DFT results

Q: What does GGA-PBEsol give for B2 ScCu (No. 221)?
A: The C<sub>44</sub> is 54.03 GPa, the VRH Poisson's ratio is 0.308, the isotropic aggregate V<sub>P</sub> is 5.392 km/s, the transverse acoustic velocity v<sub>T</sub> in polycrystalline form is 2.838 km/s and the θ<sub>D</sub> from elastic constants is 371.5 K.

Q: What does GFN1-xTB (tight binding) give for ZrTi3O8 (P2/m) (+3% biaxial strain in the (100) plane, other dimensions held)?
A: The calculated smallest direct gap is 1.600 eV.

In experiments on MgSnN2 (alloy, Fm-3m), the band gap is 2.3 eV.
Task: estimate the PW91+SOC result for MgSnN<sub>2</sub> (No. 156).
Answer: calculated electronic band gap 0.0 eV

Measurements on unstrained LiBiO3 (Pccn) find an optical gap of 1.7 eV (diffuse reflectance).
Task: estimate the HSE06@PBE result for LiBiO<sub>3</sub> (No. 167) (in the unit cell of LiNbO<sub>3</sub>).
Answer: calculated electronic band gap 2.5 eV

Q: What does rev-vdW-DF2 give for Cs2CdSnBr2Cl4 (I4/mmm)?
A: The formation energy is -1.6 eV atom⁻¹.

Q: What does PBE+U give for RbTlCrF<sub>6</sub> (No. 74)?
A: The lattice parameter a is 7.595 Å, the b lattice parameter is 7.934 Å and the lattice parameter c is 10.54 Å.

Q: What does GGA-PBE give for TaNbN<sub>2</sub> (No. 187)?
A: The cell volume per atom is 11 Å3/atom.

Q: What does r²SCAN give for Sr<sub>2</sub>TiRuO<sub>6</sub> (No. 123)?
A: The electronic DOS in a window of about ±0.2 eV centered on the Fermi energy is 0.137 states/eV per atom, the spin polarization near the Fermi level is -88.35 % and the maximum spin magnetic moment on a single atom is 1.424 μ_B.

Task: estimate the RPBE result for Si<sub>5</sub>C<sub>3</sub>Ge<sub>2</sub> (No. 156).
Answer: calculated electronic band gap 0.0 eV

Task: estimate the revTPSS result for Mg<sub>2</sub>CdFeO<sub>4</sub> (No. 123).
Answer: electronic DOS in a window of about ±0.2 eV centered on the Fermi energy 0.265 states/eV per atom, spin polarization near the Fermi level -58.80 % and maximum spin magnetic moment on a single atom 3.179 μ_B

As measured, unstrained InGaO3 (β-Ga2O3 type, C2/m) has a band gap of 3.3 eV (approximate).
Q: What does GLLB-SC give for InGaO<sub>3</sub> (No. 148) (biaxially strained by +1% in the (0001) plane, cell otherwise fixed)?
A: The calculated electronic band gap is 3.5 eV.

Q: What does PBE+D3(BJ) give for NbSTe (P-6m2) (+2.4% shear strain between [1-100] and [0001])?
A: The electronic DOS in a window of about ±0.2 eV centered on the Fermi energy is 1.155 states/eV per atom, the strain energy is 0.487 meV per atom and the τ is 0.294 GPa.

Task: estimate the r²SCAN+rVV10 result for Pb<sub>2</sub>BiNbO<sub>6</sub> (No. 38).
Answer: directional harmonic mean hole mass ⟨1/m<sub>h</sub>*⟩⁻¹ 0.630 mₑ

In experiments on unstrained MgSiO3 (enstatite, Pbca), the band gap is 8.8 eV (300 K, normal-incidence specular reflectance).
Q: What does GGA-PBE give for MgSiO<sub>3</sub> (No. 161) (-1.2% (0001) biaxial strain)?
A: The calculated electronic band gap is 5.2 eV.

When unstrained CsPbCl3 (Pm-3m) is measured, the volume is 35.22 Å³/atom (diffraction).
Q: What does GGA-PBE give for cubic CsPbCl<sub>3</sub> (No. 221) (-0.8% (111) biaxial strain)?
A: The cell volume per atom is 37 Å3/atom.

Task: estimate the GGA-PBEsol result for orthorhombic LaTiO<sub>3</sub> (biaxially strained by +1.5% in the (001) plane, cell otherwise fixed).
Answer: strain energy 6.303 meV per atom and mean in-plane stress (negative in compression) 5.753 GPa

Task: estimate the GGA-PBEsol result for HfZrTiN<sub>3</sub> (No. 44) (uniaxial [100] strain of +0.8%).
Answer: calculated electronic band gap 0.0 eV

Q: What does MACE-MPA-0 (machine-learned potential) give for SnGe (No. 166)?
A: The cell volume per atom is 29 Å3/atom.

Q: What does HSE06@PBE give for Cs<sub>2</sub>TlBiBr<sub>6</sub> (No. 225) (-0.75% (001) biaxial strain)?
A: The calculated smallest direct gap is 2.146 eV.

Task: estimate the SevenNet-0 (machine-learned potential) result for ScZrCo<sub>4</sub> (No. 216).
Answer: cell volume per atom 14 Å3/atom

Task: estimate the GGA-PBE result for NbWCN (No. 25).
Answer: formation energy -0.6 eV atom⁻¹

Q: What does GW (G₀W₀@PBE) give for Li<sub>6</sub>SbBi (No. 166) (+1% (0001) biaxial strain)?
A: The calculated electronic band gap is 1.0 eV.

Task: estimate the r²SCAN result for In<sub>2</sub>NAs (No. 160) (uniaxial [0001] strain of +1%).
Answer: lattice parameter a 3.888 Å, lattice parameter c 39.58 Å, volumetric mass density 6.127 g/cm³, average nearest-neighbour interatomic distance 2.329 Å, shortest bond length from In to its first coordination sphere 2.164 Å and longest In bond length in the first coordination shell 2.607 Å

Task: estimate the GGA-PBEsol result for Ga<sub>3</sub>PAs<sub>2</sub> (No. 156).
Answer: arithmetic mean of the Voigt and Reuss shear moduli 46.24 GPa, Young's modulus (Voigt–Reuss–Hill average) 114.8 GPa, C<sub>11</sub> 143.4 GPa, C<sub>12</sub> 43.30 GPa and C<sub>13</sub> 34.79 GPa

Task: estimate the GGA-PBE result for cubic CaTiO<sub>3</sub> (remark: doubtful).
Answer: directional harmonic mean hole mass ⟨1/m<sub>h</sub>*⟩⁻¹ 1.182 mₑ

Q: What does SevenNet-0 (machine-learned potential) give for BaZrS<sub>3</sub> (No. 194)?
A: The cell volume per atom is 26 Å3/atom.

Q: What does PBE+U give for RuNiSr3O6 (R-3c)?
A: The total magnetic moment per atom is 0.0 μB per atom.

Task: estimate the GGA-PBE result for GaNbC<sub>2</sub> (No. 186).
Answer: frequency of the lowest Γ-point optical mode (negative values denote imaginary frequencies) 71.71 cm^-1

Task: estimate the PET-OMat-S+D3(BJ) (machine-learned potential) result for AuGaCl4 (C2/m) (at 0.5 GPa).
Answer: cell volume per atom 23 Å3/atom

Task: estimate the PET-OMat-S (machine-learned potential) result for Cs<sub>2</sub>Pb<sub>2</sub>Br<sub>5</sub>I (No. 65).
Answer: formation energy -1.4 eV atom⁻¹

Task: estimate the GGA-PBEsol result for WMoGe<sub>2</sub>Si<sub>2</sub> (No. 99).
Answer: electronic DOS in a window of about ±0.2 eV centered on the Fermi energy 0.171 states/eV per atom

Q: What does DFT-LDA give for ordered SnS0.25Se0.25Te0.5 (C2/m, no. 12)?
A: The volumetric mass density is 6.474 g/cm³, the average nearest-neighbour interatomic distance is 2.939 Å, the lattice parameter a is 13.98 Å, the b lattice parameter is 4.255 Å, the lattice parameter c is 7.365 Å and the interaxial angle β in the conventional cell is 100.1 degrees.